With DFT-PBEsol, we obtain for Zr2AgIn [P4/mmm] a K0 of 111 GPa.
Calculations on W2B3 [Imm2] with DFT-PBEsol yield a K0 of 343 GPa.
Calculations on Er2ScInO [P4/mmm] with SevenNet-l3i5 (machine-learned potential) yield a K0 of 107 GPa.
Calculations on MoW3Ir2Ni2 [Fmm2] with MACE-MPA-0 (machine-learned potential) yield a K0 of 305 GPa.
Calculations on Mg6Tl2N [Fm-3m] with DFT-PBEsol yield a K0 of 51 GPa.
Calculations on Ta3Cd [Cmmm] with PET-OMAD-S (machine-learned potential) yield a K0 of 150 GPa.
Calculations on Sb2ZrO5 [Cmc2_1] with SevenNet-0 (machine-learned potential) yield a K0 of 32 GPa.
With DFT-PBEsol, we obtain for Zr3Mo2 [R-3m] a K0 of 138 GPa.
With PET-OMat-S (machine-learned potential), we obtain for BeZnSn2Sb3P [P1] a K0 of 48 GPa.
Calculations on InBiCl6 [P312] with vdW-DF-cx yield a K0 of 11 GPa.
With DFT-PBEsol, we obtain for TaNbTiSi6 [P2] a K0 of 180 GPa.
Calculations on Mg3MoAs4 [Pmn21] with PET-OMAD-S (machine-learned potential) yield a K0 of 48 GPa.
Calculations on CsNa2BiBr6 [R3] with PET-MAD-S 1.6 (machine-learned potential) yield a K0 of 14 GPa.
Calculations on W4NiGaC2 [P-6m2] with DFT-HSE06 yield a K0 of 256 GPa.
With DFT-PBEsol, we obtain for ordered Ta0.5Nb0.5Mn [P4/mmm] a K0 of 249 GPa.
With rVV10, we obtain for ordered YAl0.5In0.5Br4 [P-1] a K0 of 16 GPa.
With DFT-r2SCAN, we obtain for B1 RbH a K0 of 12 GPa. When it is measured, the bulk modulus is 10 GPa (powder, high-pressure X-ray diffraction).
Calculations on InGeCrF6 [P3] with rVV10 yield a K0 of 22 GPa.
Calculations on HfMo3C4 [Cmmm] with DFT-PBEsol yield a K0 of 330 GPa.
Calculations on Sc4AgAl3 [I4/mmm] with DFT-HSE06 yield a K0 of 82 GPa.
With PET-MAD-S 1.6 (machine-learned potential), we obtain for Ga2InNSb2 [Imm2] a K0 of 64 GPa.
Calculations on Cd2ZnSe2Te [I-4m2] with DFT (LDA) yield a K0 of 58 GPa.
Calculations on HfRhCuAl [F-43m] with MACE-MPA-0 (machine-learned potential) yield a K0 of 154 GPa.
With DFT-PBEsol, we obtain for Y3NiZn2Al3 [P-62m] a K0 of 85 GPa.
With DFT-PBEsol, we obtain for Co3Pt6Cu2Ni [C2/m] a K0 of 244 GPa.
Calculations on KGeSb [P3m1] with MACE-MPA-0 (machine-learned potential) yield a K0 of 28 GPa.
With DFT-HSE06, we obtain for MgZnGa [P6_3/mmc] a K0 of 56 GPa.
With PET-OMat-S (machine-learned potential), we obtain for Hf2SnSb3 [P-4m2] a K0 of 84 GPa.
Calculations on HfNiZn2 [F-43m] with DFT (LDA) yield a K0 of 159 GPa.
Calculations on Hf2RhAg3 [P4mm] with MACE-MPA-0 (machine-learned potential) yield a K0 of 125 GPa.
Calculations on In3Al4Sb7 [R3m] with DFT-PBEsol yield a K0 of 49 GPa.
With DFT-PBEsol, we obtain for Mg2PdH4 [I4/mmm] a K0 of 78 GPa.